Simulation summary

Formula  Symmetry  Case  Method  Remark  Result  expt.
Be2KBO3F2  No. 155  -  DFT (LDA)  -  ⟨ε_∞⟩ 2.245; long-wavelength index of refraction (isotropic average) 1.498; n_e − n_o -0.089  refractive index = 1.487 (at 400 nm, in the basal plane), size of the birefringence = 0.088 (at 400 nm, optically negative)
Pd4S  No. 114  uniaxial strain ∥ [110]: +2%  DFT-HSE06  -  computed energy band gap 0.0 eV  -
cubic InAgCs2Cl6  -  -  DFT-PBEsol  -  computed E_g (direct) 0.787 eV  -
B4PAsSb2  R3m  -  PET-OMAD-S (machine-learned potential)  -  mean atomic volume 15 Å3/atom  -
La2CaNi2  Cmmm  -  r2SCAN+rVV10  -  heat of formation -0.2 eV/atom  -
BaCs2H4  No. 139  -  PET-MAD-S 1.6+D3(BJ) (machine-learned potential)  -  mean atomic volume 30 Å3/atom  -
D019 GaFe3  No. 194  biaxially strained by -0.8% in the (10-10) plane  DFT-PBEsol  -  mean atomic volume 11 Å3/atom  unstrained GaFe3 (Pm-3m): volume = 12.67 Å³/atom (diffraction)
Zn2CuBa  No. 160  -  HISS  -  computed energy band gap 0.0 eV  -
CuSbAs2  No. 122  -  DFT-HSE06  -  mean atomic volume 24 Å3/atom  -
SrLiNaSe2  No. 156  -  DFT-HSE06  -  mean atomic volume 26 Å3/atom  -
TaAu3Zn2  P4/mmm  on the lattice of TaCu3Zn2  DFT-PBEsol  -  computed energy band gap 0.0 eV  -
Al3BP3As  Pmm2  -1% biaxial strain in the (001) plane  DFT-r2SCAN  -  lattice constant a 3.671 angstrom; lattice parameter b 7.439 angstrom; lattice parameter c 5.379 angstrom; ρ 2.935 g/cm3; avg. NN distance r_NN 2.202 angstrom; minimum first-shell distance around B 2.009 angstrom  -
AgCu2PS4  Pmn21  -0.8% biaxial strain in the (001) plane  DFT-HSE06  -  computed E_g (direct) 2.631 eV  -
Ga2InAs3  No. 12  -  DFT-PBEsol  without LO-TO splitting  maximum zone-center phonon frequency (no LO-TO splitting) 261 cm^-1  -
Mg2Ge4Te2SSe3  Cm  -  DFT-PBEsol  -  mean atomic volume 23 Å3/atom  -
Ir2TaSc  No. 65  -  DFT-PBEsol  -  heat of formation -0.7 eV/atom  -